r2SCAN meta-GGA predicts that K3Na6As2P (space group Immm) (-3% (010) biaxial strain) has a volume of 23 Å³/atom. DFT-LDA predicts that SnBr2 (space group C2/m) has a volume of 29 Å³/atom. PET-OMat-S (machine-learned potential) gives Mg2CoZn2Cd (space group C2/m) a volume of 17 Å³/atom. MACE-MPA-0 (machine-learned potential) gives CaBi2O6 (space group P-31m) a volume of 15 Å³/atom. r2SCAN meta-GGA predicts that Y2VAsO8 (space group I-4m2) has a volume of 13 Å³/atom. PET-OMat-S+D3(BJ) (machine-learned potential) gives ordered Mg0.8Zn0.2O (space group I4/mmm) (+1.2% (001) biaxial strain) a volume of 10 Å³/atom. HSE06 hybrid DFT predicts that Rh2CuAl (space group Fm-3m) has a volume of 13 Å³/atom. WC gives CsVOCl4 (space group C2) a volume of 28 Å³/atom. DFT-LDA predicts that ordered Ga0.5Al0.5N (space group R3m) (under an applied pressure of 2 GPa) has a volume of 11 Å³/atom. r2SCAN meta-GGA gives Cd3Hg5S6Se2 (space group P3m1) a volume of 27 Å³/atom. r2SCAN meta-GGA predicts that CuIn4AlTe8 (space group P-42m) has a volume of 34 Å³/atom. r2SCAN meta-GGA predicts that Na2SrSiO4 (space group I-42m) has a volume of 13 Å³/atom. AM05 predicts that ordered ScAs0.25Sb0.75 (space group Cmmm) has a volume of 23 Å³/atom. SevenNet-0 (machine-learned potential) predicts that GaBNP (space group P3m1) has a volume of 12 Å³/atom. rSCAN predicts that ordered AlP0.75As0.25 (space group P-4m2) (-1% (001) biaxial strain) has a volume of 21 Å³/atom. AM05 gives Ag2YBiTe4 (space group P2/m) a volume of 28 Å³/atom. HSE06 hybrid DFT gives Rh2In3 (space group P-3m1) a volume of 19 Å³/atom. DFT-LDA predicts that Li2BaCaSb2 (space group P-3m1) has a volume of 26 Å³/atom. Experiment gives GaN (P63mc) at ambient pressure a volume of 11.52 Å³/atom (diffraction). DFT-LDA predicts that cubic GaN (under an applied pressure of 12 GPa) has a volume of 11 Å³/atom. GFN1-xTB (tight binding) gives B20 CoSi (space group P213) a volume of 11 Å³/atom. In experiments on unstrained V2O3 (R-3c), the volume is 9.91 Å³/atom (diffraction). HSE06 hybrid DFT predicts that corundum V2O3 (space group R-3c) (+1% (11-20) biaxial strain) (remark: doubtful: it relaxed to a cell whose proportions differ from the given one's by over 8%) has a volume of 10 Å³/atom. rVV10 gives InGaTe2S (space group Cm) a volume of 30 Å³/atom. r2SCAN meta-GGA predicts that BaFeRhP2 (space group I-4m2) has a volume of 19 Å³/atom. DFT (PBEsol) predicts that Na3AgLi2Sb2 (space group P3m1) has a volume of 23 Å³/atom. SevenNet-l3i5 (machine-learned potential) gives La2PtGa (space group Amm2) a volume of 27 Å³/atom. r2SCAN meta-GGA gives La3EuPo4 (space group Pm-3m) a volume of 37 Å³/atom. HISS predicts that TaTi3C4 (space group Cmmm) has a volume of 10 Å³/atom. WC predicts that AgBSe2 (space group Cc) (under an applied pressure of 4 GPa) has a volume of 19 Å³/atom. r²SCAN+D3(BJ) gives InSiTe3 (space group P-31m) a volume of 31 Å³/atom. HISS gives IrCo (space group Fddd) a volume of 13 Å³/atom. PET-OMat-S (machine-learned potential) gives ordered MgSe0.5Te0.5 (space group I-42d) a volume of 31 Å³/atom. As measured, Ge2N2O (Cmc21) has a volume of 13.68 Å³/atom (diffraction). r²SCAN+D3(BJ)-ATM gives Ge2N2O (space group Cmc21) a volume of 14 Å³/atom.